Simulation summary

FeRbO2 (Pnma, #62) was studied in GGA-PBE, where its largest atomic moment equals 3.16 μB, its magnetisation equals 0.00 T and its lead of parallel spins over the best other order equals -680 meV per magnetic atom. Experimentally, FeRbO2 (Pbca) has an ordered moment of 3.925 μB (for Fe, neutron powder diffraction).

Within HSEsol, LaCsSiS4 (P212121, #19) is found to have an energy of formation of -1.7 eV per atom.

KAsTeO6 (Imma) (no spin) was studied in r²SCAN+rVV10, where its energy of formation equals -1.4 eV per atom.

Within r²SCAN+rVV10, Sn3PbTe4 (Pm-3m, #221) is found to have an energy of formation of -0.3 eV per atom.

Ca3SrLi2 (P6/mmm, #191) was studied in r²SCAN, where its net moment equals 0.0 μB per atom.

MnO (R-3m, #166) was studied in r²SCAN+U, where its theoretical band gap equals 2.1 eV. As measured, MnO (Fm-3m) has a band gap of 3.7 eV.

Within r²SCAN, AuNaF4 (I4/mcm, #140) is found to have a shear modulus of 20.3 GPa and a Young's modulus of 52 GPa.

Within r²SCAN, SnTh2 (I4/mcm, #140) is found to have a shear modulus of 39 GPa and a Young's modulus of 101 GPa.

Within r²SCAN, Au3Cd3Sn7 (P3m1) is found to have a density of 8.05 g/cm³, an energy above competing phases of 42 meV/atom, a cohesive energy of 2.89 eV/atom and a states at Fermi level of 0.33 per eV per atom.

Within HSE, ZrS3 (P21/m, #11) is found to have a theoretical band gap of 2.0 eV. In the lab, ZrS3 (P21/m) shows a band gap of 2.0 eV (roughly, at an unstated temperature).

YCuO3 (Pnma) was studied in r²SCAN, where its volume equals 11 Å³ per atom.

Within r²SCAN, KFeO2 (I-42d) is found to have an energy of formation of -1.8 eV per atom. As measured, KFeO2 (Pbca) has a formation enthalpy of -691 kJ/mol, or -1.79 eV/atom (298 K, thermochemical tables).

Within HSE, BiTbF6 (Fm-3m, #225) (remark: 4f levels left out) is found to have a theoretical band gap of 6.8 eV.

Within GGA-PBE, TiBa2OF6 (Cc, #9) is found to have a volume of 16 Å³ per atom. When it is measured, the volume is 15.49 Å³/atom (diffraction).

Hf5Sc2O13 (P1, #1) was studied in r²SCAN, where its shear modulus equals 91.1 GPa and its Young's modulus equals 241 GPa.

Within r²SCAN, FeRa3O5 (Ibam, #72) is found to have a theoretical least direct gap of 0.76 eV.

Co4FeGe3 (Im-3m, #229) was studied in r²SCAN, where its net moment equals 1.0 μB per atom.

Within GGA-PBE, Sc2NiGe (Pmn21) is found to have an energy of formation of -0.7 eV per atom.

Ir2LaGe2 (I4/mmm, #139) was studied in r²SCAN, where its lowest plasma frequency of any direction equals 3.12 eV, its highest plasma frequency of any direction equals 5.59 eV, its root-mean-square Fermi velocity equals 6.39 10⁵ m/s, its resistivity times mean free path equals 19.1 10⁻¹⁶ Ω m², its resistivity times mean free path, along the best axis equals 10.8 10⁻¹⁶ Ω m² and its resistivity times mean free path, along the worst axis equals 30.7 10⁻¹⁶ Ω m².

Within GGA-PBE, K2SO4 (C2/m, #12) is found to have an energy of formation of -1.8 eV per atom. In the lab, K2SO4 (II, Pnma) shows a formation enthalpy of -342.66 kcal/mol (298 K).

Within r²SCAN+rVV10, MnNH3S (P-1, #2) is found to have a density of 2.31 g/cm³ and a cohesive energy of 3.67 eV/atom.

TiAs (P63/mmc, #194) was studied in r²SCAN, where its shear modulus equals 79.4 GPa and its Young's modulus equals 197 GPa.

MoCaKF5 (Pmmm, #47) was studied in HSE, where its theoretical least direct gap equals 2.48 eV and its density equals 2.77 g/cm³.

BiCaRbF6 (P-6, #174) was studied in r²SCAN, where its volume equals 14 Å³ per atom.